1. ordered Hf$_{0.5}$Zr$_{0.5}$O$_{2}$ [Pc], -0.8% biaxial strain in the (001) plane: PBEsol cell volume per atom 10.9 Å^3/atom
2. Ru$_{4}$Pt [P-3m1], -2% biaxial strain in the (0001) plane: PET-OMat-S (machine-learned potential) cell volume per atom 13.8 Å^3/atom
3. rock-salt GeSe, at 4 GPa: AM05 cell volume per atom 21.2 Å^3/atom [experiment: GeSe (Pnma) at ambient pressure: volume 22.57 Å³/atom (diffraction)]
4. HfZrTi2Si4 [Pm], +2.25% biaxial strain in the (010) plane: PBEsol cell volume per atom 16.3 Å^3/atom
5. Fe$_{5}$Co$_{2}$PtNi$_{2}$ [P4/mmm]: PBEsol cell volume per atom 11.5 Å^3/atom
6. ordered In$_{0.25}$Ga$_{0.75}$As [P-4m2]: GFN1-xTB (tight binding) cell volume per atom 24.4 Å^3/atom
7. ordered Ga$_{0.5}$Al$_{0.5}$ [R-3m]: r²SCAN cell volume per atom 16.5 Å^3/atom
8. tetragonal WO3 [P4/ncc], at 8 GPa: PET-OMat-S (machine-learned potential) cell volume per atom 13.2 Å^3/atom [experiment: WO3 (P4/ncc) at ambient pressure: volume 13.74 Å³/atom (diffraction)]